1. B8 AlP, at 8 GPa: TPSS theoretical band-gap energy 0.0 eV [expt.: AlP (F-43m) at ambient pressure: band gap 2.5 eV (4 K, excitonic edge of the indirect gap)]